We ran DFT-PBE on NaGdO<sub>2</sub> [I4<sub>1</sub>/amd, No. 141] (+2% (001) biaxial strain) (remark: without LO-TO splitting) and found that its highest zone-center phonon frequency is 402 cm-1.
We ran PET-MAD-S 1.6+D3(BJ) (machine-learned potential) on Ge3Si3N8 [R-3m] (remark: without LO-TO splitting) and found that its highest zone-center phonon frequency is 946 cm-1.
We ran DFT-PBE on hexagonal-diamond germanium (under uniaxial strain of +1.6% in the [11-20] direction) (remark: without LO-TO splitting) and found that its highest zone-center phonon frequency is 270 cm-1. Measurements on unstrained Ge (4-layer polytype, P63/mmc) find a highest zone-centre phonon of 299 cm⁻¹ (powder, Raman).
We ran MACE-MPA-0 (machine-learned potential) on MgZnSn2O6 [R3] (remark: without LO-TO splitting) and found that its highest zone-center phonon frequency is 596 cm-1.
When ordered W<sub>0.5</sub>Mo<sub>0.5</sub>S<sub>2</sub> [P-6m2, No. 187] (under uniaxial strain of +2% in the [1-100] direction) is calculated with PBE+D3(BJ) (remark: without LO-TO splitting), the highest zone-center phonon frequency is 464 cm-1.
When Mg<sub>2</sub>CdPAs [P3m1, No. 156] (+2.4% (0001) biaxial strain) is calculated with DFT-PBE (remark: without LO-TO splitting), the highest zone-center phonon frequency is 261 cm-1.
We ran rVV10 on ordered W<sub>0.5</sub>Mo<sub>0.5</sub>S<sub>0.5</sub>Te<sub>1.5</sub> [P3m1, No. 156] (under uniaxial strain of +1% in the [1-100] direction) (remark: without LO-TO splitting) and found that its highest zone-center phonon frequency is 358 cm-1.
We ran PET-OMat-S (machine-learned potential) on NbFeN<sub>2</sub> [P-4m2, No. 115] (remark: without LO-TO splitting) and found that its highest zone-center phonon frequency is 519 cm-1.
We ran DFT-PBEsol on BaTiO3 [Amm2] (-0.75% uniaxial strain along [001]) (remark: without LO-TO splitting) and found that its highest zone-center phonon frequency is 512 cm-1. Experimentally, unstrained BaTiO3 (Amm2) has a highest zone-centre phonon of 532 cm⁻¹ (Raman scattering).
We ran PET-OMat-S (machine-learned potential) on S [P3221] (remark: without LO-TO splitting) and found that its highest zone-center phonon frequency is 487 cm-1. Experimentally, S (Fddd) has a highest zone-centre phonon of 477 cm⁻¹ (the highest of the modes with A_g symmetry, below 20 K, by vibrational spectroscopy).
When calcite-type indium borate (under biaxial strain of -1.5% in the (0001) plane, other dimensions fixed) is calculated with DFT-PBEsol (remark: without LO-TO splitting), the highest zone-center phonon frequency is 1257 cm-1.
We ran MACE-MPA-0 (machine-learned potential) on ZnCdFe4O8 [F-43m] (remark: not the ground state; without LO-TO splitting) and found that its highest zone-center phonon frequency is 614 cm-1.
When ordered Hg<sub>0.6</sub>Zn<sub>0.4</sub>S<sub>0.6</sub>Se<sub>0.4</sub> [R3m, No. 160] is calculated with SevenNet-l3i5 (machine-learned potential) (remark: without LO-TO splitting), the highest zone-center phonon frequency is 294 cm-1.
When Sr<sub>2</sub>NCl (strontium nitride chloride) [R-3m, No. 166] (+1% (0001) biaxial strain) is calculated with DFT-PBEsol (remark: without LO-TO splitting), the highest zone-center phonon frequency is 378 cm-1.
When BC8 silicon (+1.5% (001) biaxial strain) is calculated with SCC-DFTB (tight binding) (remark: without LO-TO splitting), the highest zone-center phonon frequency is 460 cm-1. In experiments on unstrained Si (diamond, Fd-3m), the highest zone-centre phonon is 520.2 cm⁻¹ (single crystal, 298 K, Raman scattering).
When WCu [Pm-3m, No. 221] is calculated with rev-vdW-DF2 (remark: without LO-TO splitting), the highest zone-center phonon frequency is 201 cm-1.
We ran GFN1-xTB (tight binding) on TaSi3C4 [P3m1] (remark: without LO-TO splitting) and found that its highest zone-center phonon frequency is 785 cm-1.
We ran SevenNet-l3i5 (machine-learned potential) on Li2SnTeO6 [R3] (remark: without LO-TO splitting) and found that its highest zone-center phonon frequency is 726 cm-1.
When ScBiO2S [I4mm] is calculated with DFT-PBE (remark: without LO-TO splitting), the highest zone-center phonon frequency is 514 cm-1.
When ordered HgSe<sub>0.4</sub>Te<sub>0.6</sub> [I-4m2, No. 119] is calculated with Stillinger-Weber (force field) (remark: without LO-TO splitting), the highest zone-center phonon frequency is 204 cm-1.
When ordered PbS<sub>0.75</sub>Se<sub>0.25</sub> [R-3m, No. 166] (under uniaxial strain of -2.4% in the [0001] direction) is calculated with DFT-PBE (remark: without LO-TO splitting), the highest zone-center phonon frequency is 222 cm-1.
We ran PBE+D3 on Li2O [Fm-3m] (+3.6% biaxial strain in the (110) plane, other dimensions held) (remark: without LO-TO splitting) and found that its highest zone-center phonon frequency is 527 cm-1. In experiments on unstrained Li2O (antifluorite, Fm-3m), the highest zone-centre phonon is 520 cm⁻¹ (powder, Raman spectroscopy).
When ZnNiCo<sub>4</sub>S<sub>8</sub> [F-43m, No. 216] is calculated with PET-OMat-S (machine-learned potential) (remark: without LO-TO splitting), the highest zone-center phonon frequency is 397 cm-1.
When CdAuSb [P4/nmm, No. 129] is calculated with MACE-MPA-0 (machine-learned potential) (remark: without LO-TO splitting), the highest zone-center phonon frequency is 137 cm-1.